{"compound": "cubic perovskite lead metastannate", "space_group": "Pm-3m", "system": "uniaxial strain ∥ [001]: -2%", "method": "CHGNet 0.3.0 (machine-learned potential)", "cell volume per atom [A^3/atom]": 13.9, "experimental value": "unstrained PbSnO3 (Fd-3m): volume 15.39 Å³/atom (diffraction)"}
{"compound": "Hg4Se3Te", "space_group": "Cm", "method": "DFT (LDA)", "remark": "doubtful", "cell volume per atom [A^3/atom]": 29.5}
{"compound": "Ta2SrLi2Se7", "space_group": "I4/mmm", "method": "MACE-MPA-0 (machine-learned potential)", "cell volume per atom [A^3/atom]": 23.4}
{"compound": "CrMoW2C4", "space_group": "Pmm2", "system": "Pmm2 configuration, 44% heteroatomic pairs", "method": "PET-OMat-S (machine-learned potential)", "cell volume per atom [A^3/atom]": 10.0}
{"compound": "L12 Zn3Ti", "method": "DFT-r2SCAN", "cell volume per atom [A^3/atom]": 14.6, "experimental value": "volume 15.20 Å³/atom (diffraction)"}
{"compound": "ZnPbTe2", "space_group": "I4/mcm", "system": "at 8 GPa", "method": "DFT-PBE", "cell volume per atom [A^3/atom]": 25.1}
{"compound": "MoTiN2", "space_group": "P3m1", "system": "-1% equibiaxial strain in (0001)", "method": "DFT-PBE", "cell volume per atom [A^3/atom]": 9.8}
{"compound": "GeSiO3", "space_group": "R-3", "method": "rev-vdW-DF2", "cell volume per atom [A^3/atom]": 12.4}
{"compound": "zirconium(IV) carbide", "space_group": "P6_3/mmc", "system": "at 10 GPa", "method": "PET-MAD-S 1.6 (machine-learned potential)", "cell volume per atom [A^3/atom]": 12.5, "experimental value": "ZrC (Fm-3m) at ambient pressure: volume 12.98 Å³/atom (298 K, diffraction)"}
{"compound": "tungsten mononitride", "space_group": "Fm-3m", "method": "DFT-PBE", "cell volume per atom [A^3/atom]": 10.3, "experimental value": "WN (P-6m2): volume 10.23 Å³/atom (diffraction)"}
{"compound": "PdMn4Be8", "space_group": "I4/mmm", "method": "DFT-PBE", "cell volume per atom [A^3/atom]": 10.2}
{"compound": "NbLa3O7", "space_group": "Cmcm", "system": "uniaxial strain ∥ [100]: -1.5%", "method": "MACE-MPA-0 (machine-learned potential)", "cell volume per atom [A^3/atom]": 15.2, "experimental value": "unstrained NbLa3O7 (Cmcm): volume 15.01 Å³/atom (diffraction)"}
{"compound": "CdZnSeTe", "space_group": "P3m1", "method": "PET-OMAD-S (machine-learned potential)", "cell volume per atom [A^3/atom]": 28.1}
{"compound": "BST 50/50", "space_group": "P4mm", "method": "MACE-MPA-0 (machine-learned potential)", "cell volume per atom [A^3/atom]": 12.8}
{"compound": "SnZn2GeO6", "space_group": "R3", "method": "rigid-ion Morse (force field)", "cell volume per atom [A^3/atom]": 10.4}
{"compound": "Al8CuRh2Ti", "space_group": "Cmmm", "system": "uniaxial strain ∥ [001]: -1.5%", "method": "PET-OMAD-S (machine-learned potential)", "cell volume per atom [A^3/atom]": 17.0}
{"compound": "Co2PtSnO4", "space_group": "C2/m", "system": "+0.8% equibiaxial strain in (001)", "method": "DFT-PBEsol", "cell volume per atom [A^3/atom]": 10.9}
{"compound": "Ni4SiGe3", "space_group": "Pm", "system": "+0.8% equibiaxial strain in (010)", "method": "DFT-PBE", "cell volume per atom [A^3/atom]": 13.5}
{"compound": "wurtzite aluminium nitride", "space_group": "P6_3mc", "method": "DFT (LDA)", "cell volume per atom [A^3/atom]": 10.2, "experimental value": "volume 10.43 Å³/atom (diffraction)"}
{"compound": "alpha-calcium orthosilicate", "space_group": "P-3m1", "method": "rigid-ion Morse (force field)", "cell volume per atom [A^3/atom]": 13.2, "experimental value": "Ca2SiO4 (P21/c): volume 12.33 Å³/atom (diffraction)"}
{"compound": "Ba2NbSnO6", "space_group": "P4/mmm", "method": "LAK", "cell volume per atom [A^3/atom]": 14.7}
{"compound": "CaBe2Ge2-type Ni2SmAs2", "method": "DFT-PBE", "cell volume per atom [A^3/atom]": 16.5}
{"compound": "CdI2-type silicon(IV) sulfide", "method": "optB88-vdW", "cell volume per atom [A^3/atom]": 18.4, "experimental value": "SiS2 (I-42d): volume 21.34 Å³/atom (diffraction)"}
{"compound": "blue gold (In2Au)", "system": "+0.5% equibiaxial strain in (001)", "method": "DFT-PBE", "cell volume per atom [A^3/atom]": 25.1, "experimental value": "unstrained In2Au (Fm-3m): volume 22.91 Å³/atom (diffraction)"}